DFT results

We ran HSE06 on substitutional titanium on the aluminum site (Ti_Al) in NiAs-type aluminum monophosphide (1 in 18) and found that its density of electronic states g(E) within roughly 0.4 eV on either side of the Fermi level is 0.080 states/eV per atom.
We ran PET-MAD-S 1.6 (machine-learned potential) on a neutral palladium-on-silver antisite (Pd_Ag) in Cu₂AgPd₃ (P3̄m1) (54-atom cell, from the pure elements) and found that its ΔEf is 0.04 eV.
When Rh substituting for Nb in B-Nb2O5 (C2/c) (1 in 8) is calculated with r²SCAN+D3(BJ), the net magnetic moment of the simulation cell (spin only) is 2 μB and the largest single-site spin moment (m_max) is 0.761 μB.
We ran PBEsol on substitutional palladium on the rhodium site (Pd_Rh) in Ga₂AuRhSr (Cmme) (1 in 6) and found that its density of electronic states g(E) within roughly 0.4 eV on either side of the Fermi level is 0.417 states/eV per atom.
In experiments on Tl2CO3 (C2/m), the formation enthalpy is -700 kJ/mol (298 K). When dithallium carbonate (C2/m) is calculated with LDA (remark: doubtful: it includes the strain energy of another functional's geometry), the formation energy is -1.25 eV/atom.
We ran PBEsol on a sheet of Sn₂GeS₂Se₄ and found that its CBM depth below vacuum is 5.47 eV.
When substitutional platinum on the indium site (Pt_In) in InPd₃ (Pm3̄m) (12.5% Pt) is calculated with BEEF-vdW, the density of electronic states g(E) within roughly 0.4 eV on either side of the Fermi level is 0.860 states/eV per atom.
We ran SevenNet-l3i5 (machine-learned potential) on GaTa₄GeC₂ (P6̄m2) and found that its formation energy is -0.55 eV/atom.
When P substituting for S (site 1 of 3) in Zn2SSe (Cm) (1 in 9) is calculated with SevenNet-l3i5 (machine-learned potential), the ΔE_sub is 1.63 eV.
We ran rev-vdW-DF2 on the (112̄0) ordered Hf₀.₅Zr₀.₅Sb₀.₅As₀.₅ surface (P3̄m1) (7.7 Å film) and found that its work function is 4.27 eV.
When the (010) surface of K2ZrF6 (C2/c) (11.4 Å film) is calculated with HSE06, the IP is 8.61 eV.
When the (100) surface of ZrTa2C (Cmmm) (4.8 Å film) is calculated with MGGAC, the density of electronic states g(E) within roughly 0.2 eV on either side of the Fermi level is 0.732 states/eV per atom.
When a neutral phosphorus-on-gallium antisite (P_Ga) (site 6 of 8) in ordered GaP₀.₂₅As₀.₇₅ (P3m1) (48-atom cell, from the pure elements) is calculated with PET-OMat-S (machine-learned potential), the ΔEf is 2.30 eV.
When substitutional selenium on the sulfur site (Se_S) (next to 1 Cu and 2 Pt) in lisiguangite (BiPtCuS₃) (1 in 24) is calculated with r2SCAN, the ΔE_sub is 0.34 eV.
When substitutional iodine on the tellurium site (I_Te) in ZrOTe (P4/nmm) (1 in 8) is calculated with LMBJ (remark: doubtful), the calculated largest spacing between adjacent energy levels near the Fermi level is 0.972 eV.
We ran HSE06 on the (100) MnCs₂F₂Cl₄ surface (I4/mmm) (6.9 Å film) and found that its mean NN distance is 2.311 Å, its slab thickness between the outermost nuclei is 6.151 Å and its minimum interatomic distance is 1.794 Å.
When a sheet of BiInTe3 (P21/m) (1 layer) is calculated with HISS, the CBM depth below vacuum is 4.48 eV.
In experiments on Gd2CoAl4Ge2 (I4/mmm), a = 4.139, c = 19.543 Å (295 K, powder X-ray diffraction). When Gd2CoAl4Ge2 (I4/mmm) is calculated with PBEsol, the a-axis length is 4.104 Å, the c is 19.44 Å, the calculated density is 6.358 g/cc, the mean NN distance is 2.613 Å and the minimum interatomic distance is 2.417 Å.
We ran HSE12s+SOC on the (100) InTl₄Br₅ surface (I4/m) (10.3 Å film) and found that its CBM depth below vacuum is 2.83 eV.
When lithium aluminum diselenide (I4̄2d) is calculated with PBEsol, the a-axis length is 5.855 Å, the c is 10.70 Å, the calculated density is 3.473 g/cc, the mean NN distance is 2.432 Å and the mean Li–neighbor distance (4 nearest neighbors) is 2.536 Å.
When Zn₂Cd₆S₂AsSe₅ (Pm) (close pair) is calculated with HSE06 (remark: doubtful: the k-mesh, or the interpolation on it, may be too coarse), the net magnetic moment of the simulation cell (spin only) is 0.500 μB and the largest single-site spin moment (m_max) is 0.071 μB.
When Mg2AgInS4 (Cm) is calculated with r2SCAN, the a-axis length is 14.78 Å, the unit-cell edge length b is 4.063 Å, the c is 7.053 Å, the calculated density is 3.527 g/cc, the mean NN distance is 2.444 Å and the lattice angle β of the conventional cell is 117.4 degrees.
We ran HSE06 on the (100) TaBa₂As₃ surface (Cmcm) (6.4 Å film) (remark: doubtful) and found that its density of electronic states g(E) within roughly 0.2 eV on either side of the Fermi level is 0.351 states/eV per atom.
When the (100) NiMnP surface (P4/nmm) (8.4 Å film) is calculated with MS-B86bl (remark: doubtful: it includes the strain energy of another functional's geometry), the surface energy is 1.30 J m⁻².